At the PBE+U level, monoclinic CsVS₂O₆ (Cc, no. 9) shows a magnetic moment of 0.20 μB/atom.
According to GGA-PBEsol, rhombohedral Y₂Sc₅N₇ (R3̄m, no. 166) (-1.5% biaxial strain in the (0001) plane) has a strain-induced change in total energy of 8.005 meV per atom and a direction-averaged in-plane stress σip (positive for tension) of -7.019 GPa.
At the GGA-PBEsol level, marcasite-type osmium diphosphide (+1% uniaxial strain along [100]) (remark: without LO-TO splitting) shows a highest-frequency Γ mode without LO–TO splitting of 534 1/cm.
According to GGA-PBEsol, Ni2SeO (P4/mmm) has a density of electronic states g(E) within roughly 0.2 eV on either side of the Fermi level of 0.900 states/eV per atom, an average Fermi velocity of 4.479 10⁵ m/s, a spin polarisation near the Fermi level of -5.94 % and a maximum local spin moment of 0.434 μB.
In experiments on BiSeBr (Pnma), the highest zone-centre phonon is 180 cm⁻¹ (film, Raman). At the r2SCAN+D3(BJ) level, orthorhombic bismuth selenide bromide (BiSeBr) (Pnma, no. 62) (remark: without LO-TO splitting) shows a highest-frequency Γ mode without LO–TO splitting of 192 1/cm.
According to MACE-MPA-0 (machine-learned potential), hexagonal Ba₂AgAuBi₂ (P6̄m2, no. 187) has a ΔEf of -0.73 eV atom⁻¹.
At the SevenNet-l3i5 (machine-learned potential) level, tetragonal Ta₄C₅ (I4/m, no. 87) shows a compression modulus of 266 GPa.
At the GGA-PBE level, B1 yttrium(III) nitride shows a compression modulus of 159 GPa.
Experimentally, TiO2 (P42/mnm) has a bulk modulus of 224 GPa (rutile). According to Buckingham (force field), rutile titanium(IV) oxide (P4₂/mnm, no. 136) has a compression modulus of 237 GPa.
At the rev-vdW-DF2 level, trigonal Co₂PBr (P3m1, no. 156) shows an average Fermi velocity of 2.493 10⁵ m/s and a maximum local spin moment of 1.456 μB.
Measurements on InCrO3 (Pnma) find an ordered moment of 2.5 μB (for Cr, 1.5 K, neutron powder diffraction). According to DFT-LDA, rhombohedral InCrO₃ (R3c, no. 161) has a maximum local spin moment of 2.612 μB.
At the r²SCAN level, hexagonal Mo₃InTe₃ (P6₃/m, no. 176) (-3% biaxial strain in the (0001) plane) shows a volume per atom of 24.9 A^3/atom.
Measurements on InSe (C2/m) find a bulk modulus of 44 GPa (equation-of-state fit). At the DFT-LDA level, monoclinic indium(II) selenide shows a compression modulus of 34 GPa.
According to r²SCAN, orthorhombic Mo₂O₃Se₃ (Cmm2, no. 35) (at 4 GPa) has a volume per atom of 21.3 A^3/atom.
Measurements on unstrained Cs3Sb (alloy, Fd-3m) find a band gap of 1.6 eV (300 K). According to RPBE, cubic Cs3Sb (Fm-3m) (-1.2% uniaxial strain along [110]) has a calculated smallest valence-to-conduction band gap at the same k-point of 1.475 eV.
According to GGA-PBE, α-elemental tin (at 1 GPa) has a density of electronic states g(E) within roughly 0.2 eV on either side of the Fermi level of 0.068 states/eV per atom.
At the GFN1-xTB (tight binding) level, Ti5SnC6 (C2/m) shows a min. optical phonon freq. at Γ (imag. as negative) of 170.9 1/cm.
According to GGA-PBEsol, InAl2N3 (Cc) (-2.25% biaxial strain in the (001) plane, other dimensions held) has a calculated smallest valence-to-conduction band gap at the same k-point of 2.326 eV.
According to PBEsol+D3(BJ), Ga2SbP2As (Imm2) (on the lattice of Ga2AlP2As) has a density of electronic states g(E) within roughly 0.2 eV on either side of the Fermi level of 0.404 states/eV per atom.
At the PET-OMAD-S (machine-learned potential) level, Sn2SeTe (R-3m) shows a volume per atom of 28.6 A^3/atom.
According to MACE-MPA-0 (machine-learned potential), PdNi3Ge4 (P21/m) has a ΔEf of -0.33 eV atom⁻¹.
At the SevenNet-0 (machine-learned potential) level, ScTiCo4 (F-43m) shows a compression modulus of 162 GPa.
According to RPBE, NaCuHBr2 (Pmmm) (at 5 GPa) has a density of electronic states g(E) within roughly 0.2 eV on either side of the Fermi level of 0.265 states/eV per atom.
According to GGA-PBE, orthorhombic TiMnGa₂ (Cmmm, no. 65) (+2.25% biaxial strain in the (001) plane) has a density of electronic states g(E) within roughly 0.2 eV on either side of the Fermi level of 0.685 states/eV per atom, a spin polarisation near the Fermi level of 8.37 % and a maximum local spin moment of 2.560 μB.